Simulation summary

When BaSrZr2O6 [Fm-3m] is calculated with PBEsol, the Poisson's ratio (Hill) is 0.254, the vL (polycrystal) is 7.101 km s⁻¹, the transverse acoustic velocity vT in polycrystalline form is 4.079 km s⁻¹ and the ΘD (elastic) is 554.6 K.
We ran r2SCAN on LuFe2O4 [R-3m] (AFM, alternating (10-10) planes) and found that its magnetization M is 0.0 μB/atom. Experiment gives LuFe2O4 (charge-ordered layered rhombohedral-derived, R-3m) a saturation moment per atom of 0.4143 μB (magnetisation).
When Cd4SnSiO8 [F-43m] is calculated with PBE, the Voigt–Reuss–Hill shear modulus is 35.44 GPa, the Young's modulus E in the Hill approximation is 97.56 GPa, the elastic stiffness constant C11 is 172.3 GPa, the elastic stiffness constant C12 is 111.0 GPa and the elastic stiffness constant C44 is 39.02 GPa.
We ran PBE on Ba2SrTi3O9 [P-3m1] (-2% uniaxial strain along [11-20]) and found that its strain energy is 4.640 meV per atom and its applied uniaxial stress (σ > 0 for tension) is -5.658 GPa.
We ran revPBE+D3(BJ) on Al2PBi [R-3m] and found that its heat of formation is -0.1 eV atom⁻¹.
We ran PBE on ZrNiSi2 [Pmn2_1] (-1.6% (001) biaxial strain) and found that its average DOS within approximately ±0.2 eV of the Fermi level is 0.312 states/eV per atom, its strain energy is 6.815 meV per atom and its mean biaxial stress (tension positive) is -4.517 GPa.
When SrC2N2Se2 [C2/c] is calculated with HSE06@PBE, the theoretical lowest direct bandgap is 4.510 eV.
When β-Sn [I4_1/amd] (-2% (001) biaxial strain) is calculated with GFN1-xTB (tight binding), the strain energy is 15.21 meV per atom and the mean biaxial stress (tension positive) is -5.901 GPa.